ordered Si₀.₅Sn₀.₅ in P3m1, No. 156 | DFT (PBE) | volume: 27.9 Å³ per atom
ordered Sn₀.₅Ge₀.₅Se₂ in P2₁/c, No. 14 | DFT (r2SCAN) (remark: doubtful) | density of states within about 0.4 eV of the Fermi level: 0.195 states/eV per atom
FeNiCl₄ in Cmmm, No. 65 | DFT (PBEsol) | formation energy: -0.88 eV per atom
LuRu₅ in P6/mmm, No. 191 | DFT (PBEsol) (remark: doubtful) | volume: 16.0 Å³ per atom
SrGa2As2 in P21/c, -3% biaxial strain in the (001) plane | TASK | electron effective mass: 0.34 electron masses
rocksalt scandium monosulphide in Fm3̄m, No. 225, (111) in-plane biaxial strain of +4.5% | DFT (PBE) | volume: 18.6 Å³ per atom; vs experiment: unstrained ScS (Fm-3m): volume 17.23 Å³/atom (diffraction)
Zn3SSe2 in P3m1 | PET-OMat-S+D3(BJ) (machine-learned potential) | volume: 21.6 Å³ per atom
TiSiC₂ in P6₃mc, No. 186 | DFT (PBEsol) (remark: without LO-TO splitting) | highest zone-center phonon: 797 cm⁻¹
NiPtCuAl in F4̄3m, No. 216 | PW91 | density of states within about 0.2 eV of the Fermi level: 0.506 states/eV per atom | mean Fermi velocity: 6.359 10⁵ m/s
RbK₅I₆ in C2/m, No. 12 | DFT (PBEsol) | formation energy: -1.64 eV per atom
ordered SnS₀.₅Se₀.₅ in Pmm2, No. 25, +1.5% uniaxial deformation along [001] | DFT (PBE) | volume: 27.1 Å³ per atom
Na₂GeO₃ (sodium metagermanate) in Cmc2₁, No. 36 | r2SCAN+D3(BJ) | electron effective mass: 0.43 electron masses
ordered Cd₀.₅Hg₀.₅S₀.₅Te₀.₅ in P4/mmm, No. 123, at 3 GPa | DFT (PBEsol) | change in volume: -3.957 %
AlB₃As₄ in P4̄3m, No. 215, under biaxial strain of -4.5% in the (001) plane, other dimensions fixed | GFN1-xTB (tight binding) | energy relative to the unstrained cell: 62.61 meV/atom | mean in-plane stress, positive in tension: -16.42 GPa
BiSb₃Se₆, atomically thin sheet | hybrid DFT (HSE06) (remark: doubtful: the cells may differ in a second way, such as a distortion that only some of them made, so their differences needn't come from the stated change) | calculated band gap: 1.79 eV
MoSeTe, atomically thin sheet, using the HfSeTe cell parameters | hybrid DFT (HSE06) (remark: doubtful) | work function: 5.08 eV
W2Mo2S5Se3, sheet | PBEsol+SOC (remark: doubtful) | ionization energy: 5.37 eV
ZrTa₃Si₄ in Pmm2, No. 25, at 3 GPa | DFT (PBEsol) (remark: doubtful: the cell's symmetry or starting geometry may have kept it from a lower structure) | density of states within about 0.2 eV of the Fermi level: 0.446 states/eV per atom
TaNbO5 in Pm | revPBE | calculated band gap: 1.87 eV
ordered Mg₀.₅Zn₀.₅O in P3m1, No. 156, (101̄0) in-plane biaxial strain of -2% | PBE0@PBE | calculated band gap: 5.03 eV; vs experiment: Mg0.5Zn0.5O (alloy): band gap 4.5 eV (film)
ordered Ba₀.₅Sr₀.₅F₂ in P4/nmm, No. 129 | HSE06@PBE | calculated smallest direct gap: 8.974 eV
ordered In₀.₅Ga₀.₂₅Al₀.₂₅N in P3m1, No. 156 | DFT (PBE) | volume: 13.6 Å³ per atom
tetragonal PbTiO3 in P4mm | PBE0 | calculated smallest direct gap: 4.612 eV
SnSi₅ in P3m1, No. 156, (0001) in-plane biaxial strain of +1.2% | hybrid DFT (HSE06) | calculated band gap: 0.87 eV